We ran MGGAC on SiO2 (P6322) and found that its computed max. energy gap near E_F is 6.732 eV and its computed energy of the lowest unoccupied state relative to the highest occupied state is 6.732 eV. In experiments on SiO2 (α-quartz, P3121), the band gap is 8.9 eV.
We ran HSE06 on boron on the zinc site (site 1 of 6) in triclinic AgZn3GaS5 (P1) (on 1 of 12 sublattice sites) and found that its computed max. energy gap near E_F is 1.722 eV, its computed energy of the lowest unoccupied state relative to the highest occupied state is 0.631 eV, its net spin magnetization integrated over the cell is 1 Bohr magnetons and its maximum atom-resolved spin moment is 0.241 Bohr magnetons.
We ran r2SCAN on a neutral Al_Na center in a sheet of AlNaP₂Se₆ (40-site supercell) and found that its computed max. energy gap near E_F is 1.871 eV and its computed energy of the lowest unoccupied state relative to the highest occupied state is 0.123 eV.
We ran PBE0-1/3 on a neutral Y_Sc center (site 3 of 5) in InSc₅YN₇ (Cm, monoclinic) (28-site supercell) and found that its computed max. energy gap near E_F is 2.883 eV and its computed energy of the lowest unoccupied state relative to the highest occupied state is 2.883 eV.
When a neutral V_Ga center (next to 2 As and 2 P) in ordered In₀.₄Ga₀.₆P₀.₂As₀.₈ (Cm, monoclinic) (30-site supercell) is calculated with HSE06, the computed max. energy gap near E_F is 0.807 eV and the computed energy of the lowest unoccupied state relative to the highest occupied state is 0.000 eV.
We ran SCAN+rVV10 on MnPbMg₂O₆ (R3, rhombohedral) and found that its computed max. energy gap near E_F is 1.762 eV and its computed energy of the lowest unoccupied state relative to the highest occupied state is 1.762 eV.
We ran TASK on ZnCdMg₄O₆ (C2/m, monoclinic) and found that its computed max. energy gap near E_F is 4.210 eV and its computed energy of the lowest unoccupied state relative to the highest occupied state is 4.210 eV.
We ran DD-r2SCANH on a Mo_Mg center in double perovskite La₂MgGeO₆ (1 out of 4) and found that its computed max. energy gap near E_F is 2.825 eV, its computed energy of the lowest unoccupied state relative to the highest occupied state is 2.818 eV, its net spin magnetization integrated over the cell is 2 Bohr magnetons and its maximum atom-resolved spin moment is 1.307 Bohr magnetons.
When Si substituting for As (site 1 of 3) in BaPt4As6 (C2/c) (4.17% Si) is calculated with TASK, the computed max. energy gap near E_F is 0.487 eV and the computed energy of the lowest unoccupied state relative to the highest occupied state is 0.000 eV.
We ran HSE06 on CaKRbH₄ (I4mm, tetragonal) and found that its computed max. energy gap near E_F is 4.512 eV and its computed energy of the lowest unoccupied state relative to the highest occupied state is 4.512 eV.
When a neutral Mg_Hf center in HfZnMgO₄ (Imma, orthorhombic) (28-site supercell) is calculated with HSE06, the computed max. energy gap near E_F is 4.099 eV, the computed energy of the lowest unoccupied state relative to the highest occupied state is 0.000 eV, the net spin magnetization integrated over the cell is 2 Bohr magnetons and the maximum atom-resolved spin moment is 0.490 Bohr magnetons.
We ran HSE06 on ScRbO₂ (I-42d, tetragonal) and found that its computed max. energy gap near E_F is 5.050 eV and its computed energy of the lowest unoccupied state relative to the highest occupied state is 5.050 eV.
When a Zn_Cu center in chalcopyrite CuBS₂ (doped with 10% zinc) is calculated with PBEsol+D3, the computed max. energy gap near E_F is 1.705 eV and the computed energy of the lowest unoccupied state relative to the highest occupied state is 0.000 eV. Experimentally, CuBS2 (I-42d) has an optical gap of 3.61 eV (at an unstated temperature, by diffuse reflectance, on a powder).
When Tl2CN2 (P-1) is calculated with r2SCAN, the computed max. energy gap near E_F is 1.964 eV and the computed energy of the lowest unoccupied state relative to the highest occupied state is 1.964 eV.
When an Ir_Co center (site 1 of 2) in Co₂Ca₃O₆ (R-3c, rhombohedral) (1 out of 8) is calculated with r2SCAN+rVV10 (remark: doubtful: the run may have ended in a false, metastable or unconverged electronic or spin state), the computed max. energy gap near E_F is 1.583 eV and the computed energy of the lowest unoccupied state relative to the highest occupied state is 0.111 eV. When Co2Ca3O6 (R-3c) is measured, the band gap is 1.35 eV (film, UV-visible absorption).
We ran HSE06 on a neutral S_Se center in ordered Cd₀.₂₅Zn₀.₇₅S₀.₇₅Se₀.₂₅ (Cm, monoclinic) (32-site supercell) and found that its computed max. energy gap near E_F is 2.632 eV and its computed energy of the lowest unoccupied state relative to the highest occupied state is 2.632 eV.
We ran DD-RSH-CAM on Rb₃OI (Pm-3m, cubic) and found that its computed max. energy gap near E_F is 3.405 eV and its computed energy of the lowest unoccupied state relative to the highest occupied state is 3.405 eV.
We ran HSE06 on a Cd_Bi center in Ti₄Bi₂O₁₁ (C2/m, monoclinic) (1 out of 6) and found that its computed max. energy gap near E_F is 3.397 eV and its computed energy of the lowest unoccupied state relative to the highest occupied state is 0.000 eV. As measured, undoped Ti4Bi2O11 (monoclinic, C2/c) has an optical gap of 3.24 eV (powder, UV-Vis diffuse reflectance).
When a Fe_Sn center in thoreaulite (SnTa₂O₆) (1 out of 4) is calculated with r2SCAN, the computed max. energy gap near E_F is 1.337 eV and the computed energy of the lowest unoccupied state relative to the highest occupied state is 1.337 eV.
When CuSiO3 (Pmma) is calculated with HSE06+D3(BJ) (remark: not the ground state; doubtful), the computed max. energy gap near E_F is 3.809 eV. In the lab, CuSiO3 (dehydrated dioptase, R-3) shows a band gap of 3.52 eV (powder, 300 K, UV-VIS reflectance).
We ran r2SCAN on rhombohedral Al₄C₃ and found that its computed max. energy gap near E_F is 1.690 eV and its computed energy of the lowest unoccupied state relative to the highest occupied state is 1.690 eV. In the lab, it shows a band gap of 2.3 eV (single crystal, optical absorption).
When ordered Cd₀.₆₂₅Hg₀.₃₇₅Se₀.₂₅Te₀.₇₅ (Pmm2, orthorhombic) is calculated with HSE06, the computed max. energy gap near E_F is 0.674 eV and the computed energy of the lowest unoccupied state relative to the highest occupied state is 0.674 eV.
We ran r2SCAN+rVV10 on a neutral V_Te center (site 1 of 4) in ordered GeS₀.₁₂₅Se₀.₃₇₅Te₀.₅ (Pm, monoclinic) (32-site supercell) and found that its computed max. energy gap near E_F is 0.414 eV and its computed energy of the lowest unoccupied state relative to the highest occupied state is 0.414 eV.
We ran HSE06 on Be substituting for Mg in MgCd3S4 (P3m1) (1 in 4) and found that its computed max. energy gap near E_F is 2.538 eV and its computed energy of the lowest unoccupied state relative to the highest occupied state is 2.538 eV.
When a Hg_Al center (next to 4 P) in Al₂InP₂Sb (Imm2, orthorhombic) (1 out of 10) is calculated with HSE06, the computed max. energy gap near E_F is 0.889 eV and the computed energy of the lowest unoccupied state relative to the highest occupied state is 0.000 eV.
When Zr substituting for Hf in HfTiSi2O8 (Pm) (1 in 4) is calculated with HSE06, the computed max. energy gap near E_F is 3.525 eV and the computed energy of the lowest unoccupied state relative to the highest occupied state is 3.525 eV.
When Zn₅Cd₂S₇ (Cm, monoclinic) is calculated with HSE06, the computed max. energy gap near E_F is 2.800 eV and the computed energy of the lowest unoccupied state relative to the highest occupied state is 2.800 eV.
We ran r2SCAN on ordered Cd₀.₂₅Zn₀.₇₅S (P-4m2, tetragonal) and found that its computed max. energy gap near E_F is 2.235 eV and its computed energy of the lowest unoccupied state relative to the highest occupied state is 2.235 eV. When Cd0.25Zn0.75S (alloy, P63mc) is measured, the band gap is 3.2 eV (film, optical absorption).
We ran r2SCAN+rVV10 on thortveitite-type In₂Ge₂O₇ and found that its computed max. energy gap near E_F is 2.767 eV and its computed energy of the lowest unoccupied state relative to the highest occupied state is 2.767 eV. Experimentally, In2Ge2O7 (C2/m) has a band gap of 4.43 eV.
We ran TPSSh on a Rh_Si center in chalcopyrite ZnSiP₂ (I-42d, tetragonal) (doped with 12.5% rhodium) and found that its computed max. energy gap near E_F is 0.396 eV, its computed energy of the lowest unoccupied state relative to the highest occupied state is 0.000 eV, its net spin magnetization integrated over the cell is 1 Bohr magnetons and its maximum atom-resolved spin moment is 0.368 Bohr magnetons. Experimentally, undoped ZnSiP2 (chalcopyrite, I-42d) has a band gap of 2.1 eV.
When a neutral Ga-on-Te antisite in MnGa2S3Te (P1) (35-atom cell) is calculated with HISS, the computed max. energy gap near E_F is 1.761 eV, the computed energy of the lowest unoccupied state relative to the highest occupied state is 1.761 eV, the net spin magnetization integrated over the cell is 24 Bohr magnetons and the maximum atom-resolved spin moment is 4.514 Bohr magnetons.
When Sr2V2O7 (P-1) is calculated with HSE06, the computed max. energy gap near E_F is 4.636 eV and the computed energy of the lowest unoccupied state relative to the highest occupied state is 4.636 eV.